Co3NiAl4 [P4/mmm], neutral O interstitial, 32-atom cell, from the pure elements by r2SCAN => defect formation energy 0.02 eV
Al₂CuAsSe₂ [I-4m2] by vdW-DF2 => calculated smallest direct gap 0.762 eV
Ti-Mo compound Ti₂Mo₃ [R-3m], (11-20) facet, 11.0 Å film by BEEF-vdW => density of states within about 0.2 eV of the Fermi level 1.061 states/eV per atom
zinc blende beryllium polonide by PET-MAD-S 1.6 (machine-learned potential) => energy of formation -0.13 eV per atom
In₃P₂As(10-10) slab [P6₃mc], 10.9 Å film by r2SCAN => surface energy 0.58 J/m²
Hf-Zr-Co compound Hf₂ZrCo₉ [C2/m], neutral missing hafnium atom, 36-atom cell, from the pure elements by PBEsol => defect formation energy 3.82 eV
MgHgSe₂ (magnesium mercury selenide) [Pna2₁], (100) facet, 14.8 Å film by r2SCAN => electron affinity 4.44 eV
In5AsSb4 [R-3m], (11-20) surface, 6.3 Å film by HSE12s (remark: doubtful: it includes the strain energy of another functional's geometry) => surface energy 0.43 J/m²
Ru₃CoMn₂Ca₃P₆ [F222] by PBEsol => mean distance from Co to its 4 nearest neighbours 2.302 Å
CsRbS₂ (cesium rubidium sulfide) [Imm2], selenium atom occupying a sulfur lattice site, 6.25% Se by HSE06 => lattice constant a 5.139 Å, lattice constant b 7.217 Å, lattice constant c 8.893 Å, mean distance from the doped site to its nearest neighbour 2.251 Å, change in volume per atom 0.876 %
Ta-Nb-Rh compound Ta₅NbRh₂ [P-4m2], neutral missing tantalum atom (site 1 of 2), 32-atom cell by r2SCAN+SOC => density of states within about 0.4 eV of the Fermi level 0.705 states/eV per atom
ScPdSi (scandium palladium silicide) [P31m], neutral missing palladium atom, 27-atom cell, from the pure elements by r2SCAN+SOC (remark: doubtful: it includes the strain energy of another functional's geometry) => defect formation energy 2.73 eV
Ti₂HgBr₄ (titanium mercury bromide) [C2/m], (010) facet, 3.4 Å film by MS0 => calculated smallest direct gap 1.042 eV
Hg₃Se₂Cl₂ [I2₁3], arsenic atom occupying a selenium lattice site, 1 in 8 by HSE06 (remark: doubtful) => calculated widest gap near the Fermi level 1.161 eV [experimental value: undoped Hg3Se2Cl2 (I213): band gap 3.2 eV (diffuse reflectance)]
beta-InSe [P63/mmc], Hg substituting for In, 1 in 16 by rVV10 (remark: doubtful: the moment doesn't fit the electron count, so bands are partly filled on this k-mesh) => net spin moment of the cell 0.546 μB, largest spin moment on one atom 0.036 μB
Cs2NaAlF6 [Fm-3m], neutral F vacancy, 40-atom cell by LDA => net spin moment of the cell 1 μB, largest spin moment on one atom 0.365 μB
RuRh2Pt6 [C2/m], (010) surface, 7.7 Å film by HSE06 (remark: doubtful: it includes the strain energy of another functional's geometry) => surface energy 2.32 J/m²
Zn₃HgSSe₃ [Cm] by r2SCAN+SOC => hole mass (harmonic mean over directions) 0.232 m_e
In₆AlGa₃P₁₀ (indium aluminum gallium phosphide) [C2] by r2SCAN => volume 23.5 Å³ per atom
FrLi₂As (francium lithium arsenide) [Pmmn] by HSE06 => calculated smallest direct gap 0.941 eV, hole mass (harmonic mean over directions) 0.412 m_e
RuAsSe [P21] by mTASK => mean electron mass 1.68 electron masses
La-Rh-Co compound La₆RhCo₂ [P-31m] by r2SCAN+rVV10 => volume 31.6 Å³ per atom
CsTlTe (cesium thallium telluride) [P3m1] by PBEsol => elastic constant C13 12.80 GPa, elastic constant C33 16.22 GPa, elastic constant C44 11.26 GPa, Poisson's ratio (Hill average) 0.338, longitudinal speed of sound in a polycrystal 1.930 km/s, transverse speed of sound in a polycrystal 0.956 km/s
Ag2CuAl2 [R-3m] by PET-OMat-S (machine-learned potential) => elastic constant C44 18.97 GPa, Poisson's ratio (Hill average) 0.400, longitudinal speed of sound in a polycrystal 4.170 km/s, transverse speed of sound in a polycrystal 1.700 km/s, elastic Debye temperature 228.5 K
ScIn₂N₃ (scandium indium nitride) [P-3m1], (10-10) facet, 8.5 Å film by SCAN+rVV10 (remark: doubtful: it includes the strain energy of another functional's geometry) => surface energy 2.89 J/m²
Ta₃W₂N₅ (tantalum tungsten nitride) [P-6m2], neutral missing nitrogen atom (site 2 of 3), 40-atom cell by HSE06 => density of states within about 0.4 eV of the Fermi level 0.240 states/eV per atom
Ag-Al compound Ag₅Al₄ [I4/mmm] by r2SCAN => lattice constant a 8.720 Å, lattice constant c 3.883 Å
Pb₃CdTe₄ (lead cadmium telluride) [R-3m], neutral cadmium-on-tellurium antisite defect (next to 3 Cd and 3 Pb), 32-atom cell, from the pure elements by HSE06 (remark: doubtful: it includes the strain energy of another functional's geometry) => defect formation energy 2.25 eV
Mg-Zr compound Mg₃Zr₄ [P6₃/m], (0001) facet, 5.0 Å film by EAM (force field) => surface energy 1.23 J/m²
Ir, (0001) film, about 13 Å thick, with Ru for the outermost Ir by TASK => work function 4.69 eV
Y-Sc-In compound YScIn₆ [P4/mmm], germanium atom occupying an indium lattice site (next to 8 In and 4 Y), 1 in 24 by PBEsol => substitution energy -0.03 eV
tetragonal germanium(IV) oxide by vdW-DF-cx => calculated widest gap near the Fermi level 1.948 eV, calculated gap between filled and empty levels 1.948 eV [experimental value: band gap 4.68 eV (rutile, 10 K, optical absorption)]